With r2SCAN+U, we obtain for AlBe3CuO5 (space group P3m1, #156) (temperature: 300, grain: 20) a maximum directional κL at 300 K from the r2SCAN+U phonon Boltzmann transport equation of 110.59 W/(m K), a directionally averaged isotopically pure lattice thermal conductivity κ_lat at 300 K from the Boltzmann transport equation with r²SCAN+U of 86.08 W/(m K), a four-phonon scattering fraction for heat-carrying modes at 300 K from the Boltzmann transport equation with r2SCAN+U of 5.3 %, a r2SCAN+U BTE phonon MFP at 50% thermal conductivity accumulation at 300 K of 49.6 nm, a r2SCAN+U phonon thermal conductivity in the a direction at 300 K from Boltzmann transport theory of 110.59 W/(m K) and a lattice thermal conductivity along the b axis at 300 K (BTE, r2SCAN+U) of 110.59 W/(m K). Calculations on FeAuO2 (space group R-3m) (temperature: 300, grain: 50) with r2SCAN+U (remark: without scattering by spins) yield a maximum directional κL at 300 K from the r2SCAN+U phonon Boltzmann transport equation of 31.62 W/(m K), a directionally averaged isotopically pure lattice thermal conductivity κ_lat at 300 K from the Boltzmann transport equation with r²SCAN+U of 21.75 W/(m K), a r2SCAN+U phonon thermal conductivity in the a direction at 300 K from Boltzmann transport theory of 16.75 W/(m K), a lattice thermal conductivity along the b axis at 300 K (BTE, r2SCAN+U) of 16.75 W/(m K) and a phonon thermal conductivity in the c direction at 300 K from the BTE with r2SCAN+U force constants of 31.62 W/(m K). Calculations on CaV2O5 (space group Pmmn) (temperature: 300) with r2SCAN+U (remark: without scattering by spins) yield a maximum directional κL at 300 K from the r2SCAN+U phonon Boltzmann transport equation of 8.17 W/(m K), a directionally averaged isotopically pure lattice thermal conductivity κ_lat at 300 K from the Boltzmann transport equation with r²SCAN+U of 6.36 W/(m K), a r2SCAN+U phonon thermal conductivity in the a direction at 300 K from Boltzmann transport theory of 6.54 W/(m K), a lattice thermal conductivity along the b axis at 300 K (BTE, r2SCAN+U) of 8.17 W/(m K) and a phonon thermal conductivity in the c direction at 300 K from the BTE with r2SCAN+U force constants of 4.27 W/(m K). Calculations on VTa2O6 (space group P4_2/mnm, #136) (temperature: 300, grain: 50) with r2SCAN+U (remark: without scattering by spins) yield a maximum directional κL at 300 K from the r2SCAN+U phonon Boltzmann transport equation of 10.49 W/(m K), a directionally averaged isotopically pure lattice thermal conductivity κ_lat at 300 K from the Boltzmann transport equation with r²SCAN+U of 10.06 W/(m K), a r2SCAN+U phonon thermal conductivity in the a direction at 300 K from Boltzmann transport theory of 10.49 W/(m K), a lattice thermal conductivity along the b axis at 300 K (BTE, r2SCAN+U) of 10.49 W/(m K) and a phonon thermal conductivity in the c direction at 300 K from the BTE with r2SCAN+U force constants of 9.16 W/(m K). With r2SCAN+U, we obtain for GaCo4LiO8 (space group F-43m, #216) (temperature: 300) a maximum directional κL at 300 K from the r2SCAN+U phonon Boltzmann transport equation of 79.58 W/(m K), a directionally averaged isotopically pure lattice thermal conductivity κ_lat at 300 K from the Boltzmann transport equation with r²SCAN+U of 81.01 W/(m K), a four-phonon scattering fraction for heat-carrying modes at 300 K from the Boltzmann transport equation with r2SCAN+U of 1.8 %, a r2SCAN+U BTE phonon MFP at 50% thermal conductivity accumulation at 300 K of 267.6 nm, a r2SCAN+U phonon thermal conductivity in the a direction at 300 K from Boltzmann transport theory of 79.58 W/(m K) and a lattice thermal conductivity along the b axis at 300 K (BTE, r2SCAN+U) of 79.58 W/(m K). Calculations on 2H-CuScO2 (space group P63/mmc) (temperature: 300) with r2SCAN+U yield a maximum directional κL at 300 K from the r2SCAN+U phonon Boltzmann transport equation of 37.13 W/(m K), a directionally averaged isotopically pure lattice thermal conductivity κ_lat at 300 K from the Boltzmann transport equation with r²SCAN+U of 27.66 W/(m K), a four-phonon scattering fraction for heat-carrying modes at 300 K from the Boltzmann transport equation with r2SCAN+U of 11.8 %, a r2SCAN+U BTE phonon MFP at 50% thermal conductivity accumulation at 300 K of 94.0 nm and a phonon thermal conductivity in the c direction at 300 K from the BTE with r2SCAN+U force constants of 37.13 W/(m K). With r2SCAN+U, we obtain for delafossite FeCuO2 (temperature: 300) (remark: without scattering by spins) a maximum directional κL at 300 K from the r2SCAN+U phonon Boltzmann transport equation of 33.99 W/(m K), a directionally averaged isotopically pure lattice thermal conductivity κ_lat at 300 K from the Boltzmann transport equation with r²SCAN+U of 23.07 W/(m K), a r2SCAN+U phonon thermal conductivity in the a direction at 300 K from Boltzmann transport theory of 16.97 W/(m K), a lattice thermal conductivity along the b axis at 300 K (BTE, r2SCAN+U) of 16.97 W/(m K) and a phonon thermal conductivity in the c direction at 300 K from the BTE with r2SCAN+U force constants of 33.99 W/(m K). In experiments on it, the thermal conductivity is 6 W/(m K) (304 K). With r2SCAN+U, we obtain for Cu2Pr2O5 (space group Pbam, #55) (temperature: 300) (remark: without scattering by spins) a maximum directional κL at 300 K from the r2SCAN+U phonon Boltzmann transport equation of 3.14 W/(m K), a directionally averaged isotopically pure lattice thermal conductivity κ_lat at 300 K from the Boltzmann transport equation with r²SCAN+U of 2.42 W/(m K), a r2SCAN+U phonon thermal conductivity in the a direction at 300 K from Boltzmann transport theory of 2.07 W/(m K), a lattice thermal conductivity along the b axis at 300 K (BTE, r2SCAN+U) of 1.98 W/(m K) and a phonon thermal conductivity in the c direction at 300 K from the BTE with r2SCAN+U force constants of 3.14 W/(m K). Calculations on Mo2O11P2 (space group Pc, #7) (temperature: 300) with r2SCAN+U yield a maximum directional κL at 300 K from the r2SCAN+U phonon Boltzmann transport equation of 3.92 W/(m K), a directionally averaged isotopically pure lattice thermal conductivity κ_lat at 300 K from the Boltzmann transport equation with r²SCAN+U of 2.84 W/(m K), a four-phonon scattering fraction for heat-carrying modes at 300 K from the Boltzmann transport equation with r2SCAN+U of 18.0 %, a r2SCAN+U BTE phonon MFP at 50% thermal conductivity accumulation at 300 K of 30.9 nm, a r2SCAN+U phonon thermal conductivity in the a direction at 300 K from Boltzmann transport theory of 3.79 W/(m K) and a lattice thermal conductivity along the b axis at 300 K (BTE, r2SCAN+U) of 2.21 W/(m K). With r2SCAN+U, we obtain for NiMgO2 (space group R-3m, #166) (temperature: 300) (remark: without scattering by spins) a maximum directional κL at 300 K from the r2SCAN+U phonon Boltzmann transport equation of 27.37 W/(m K), a directionally averaged isotopically pure lattice thermal conductivity κ_lat at 300 K from the Boltzmann transport equation with r²SCAN+U of 27.38 W/(m K), a r2SCAN+U phonon thermal conductivity in the a direction at 300 K from Boltzmann transport theory of 27.37 W/(m K), a lattice thermal conductivity along the b axis at 300 K (BTE, r2SCAN+U) of 27.37 W/(m K) and a phonon thermal conductivity in the c direction at 300 K from the BTE with r2SCAN+U force constants of 22.68 W/(m K). With r2SCAN+U, we obtain for FeSbO4 (space group I4_1md, #109) (temperature: 300) (remark: without scattering by spins) a maximum directional κL at 300 K from the r2SCAN+U phonon Boltzmann transport equation of 24.13 W/(m K), a directionally averaged isotopically pure lattice thermal conductivity κ_lat at 300 K from the Boltzmann transport equation with r²SCAN+U of 22.44 W/(m K), a r2SCAN+U phonon thermal conductivity in the a direction at 300 K from Boltzmann transport theory of 21.42 W/(m K), a lattice thermal conductivity along the b axis at 300 K (BTE, r2SCAN+U) of 21.42 W/(m K) and a phonon thermal conductivity in the c direction at 300 K from the BTE with r2SCAN+U force constants of 24.13 W/(m K). With r2SCAN+U, we obtain for CsCuO (space group Cmcm) (temperature: 300) a maximum directional κL at 300 K from the r2SCAN+U phonon Boltzmann transport equation of 2.19 W/(m K), a directionally averaged isotopically pure lattice thermal conductivity κ_lat at 300 K from the Boltzmann transport equation with r²SCAN+U of 1.33 W/(m K), a four-phonon scattering fraction for heat-carrying modes at 300 K from the Boltzmann transport equation with r2SCAN+U of 20.0 %, a r2SCAN+U BTE phonon MFP at 50% thermal conductivity accumulation at 300 K of 5.3 nm, a r2SCAN+U phonon thermal conductivity in the a direction at 300 K from Boltzmann transport theory of 1.05 W/(m K) and a lattice thermal conductivity along the b axis at 300 K (BTE, r2SCAN+U) of 0.73 W/(m K).